Crystal  Symmetry  System  experiment  Functional  Remark  Result
Si2GeSn  R3m  -3.6% biaxial strain in the (0001) plane  -  PBEsol  -  lattice parameter a 3.917 angstrom; c 20.54 angstrom; mass density 4.518 g/cm3; nearest-neighbor distance averaged over all atoms 2.418 angstrom; shortest Sn–neighbor distance in the first coordination shell 2.535 angstrom; maximum distance from Sn to its first-shell neighbors 2.584 angstrom
IrPtGeSi  Pm  -1% biaxial strain in the (010) plane  -  PBE  -  density of states within about 0.2 eV of the Fermi energy 0.155 states/eV per atom; strain energy 2.966 meV/atom; average in-plane stress (tensile positive) -3.043 GPa
Pb3Sc5  P63/mcm  -  -  optB88-vdW  -  computed electronic band gap 0.00 eV
GeSi5N8  I-4  -  -  PBEsol  doubtful  mh* (harmonic average over directions) 1.287 m_0
HfSiO4  F-43m  -1% biaxial strain in the (111) plane  -  HSE06@PBE  -  computed Eg (direct) 6.357 eV
Co2InSb  P-6m2  -  -  r2SCAN  -  net magnetic moment μ 0.58 μB per atom
PdPtSi  F-43m  -1.5% biaxial strain in the (001) plane  -  LDA  -  density of states within about 0.2 eV of the Fermi energy 0.342 states/eV per atom; avg. Fermi velocity vF 8.220 10⁵ m/s
B3P2Sb  Imm2  -  -  GLLB-SC  -  computed Eg (direct) 1.102 eV
Mo3Ta3N4  P4mm  -  -  LAK  -  density of states within about 0.2 eV of the Fermi energy 0.277 states/eV per atom
Rh3Nb  Pm-3m  -  -  PBE  -  density of states within about 0.2 eV of the Fermi energy 0.606 states/eV per atom; avg. Fermi velocity vF 5.033 10⁵ m/s
beta-NaS  -  -  -  PBE  -  computed Eg (direct) 1.242 eV
alpha-Ga2O3  -  -2% uniaxial strain along [0001]  -  r2SCAN  -  mh* (harmonic average over directions) 1.484 m_0; strain energy 3.857 meV/atom; uniaxial tensile stress (negative in compression) -6.083 GPa
SnPbSr2O6  P4/mmm  -  -  SevenNet-l3i5 (machine-learned potential)  -  average volume per atom 14.9 Å^3/atom
Ni3Co5Si2Ge2  Pmm2  -  -  PET-OMat-S (machine-learned potential)  -  average volume per atom 11.2 Å^3/atom
HfO2  P42/nmc  -  HfO2 (P21/c): volume = 11.53 Å³/atom (diffraction)  LDA  -  average volume per atom 10.6 Å^3/atom
AlGa5Sb6  P3m1  +1.5% biaxial strain in the (11-20) plane  -  LDA  -  computed electronic band gap 0.00 eV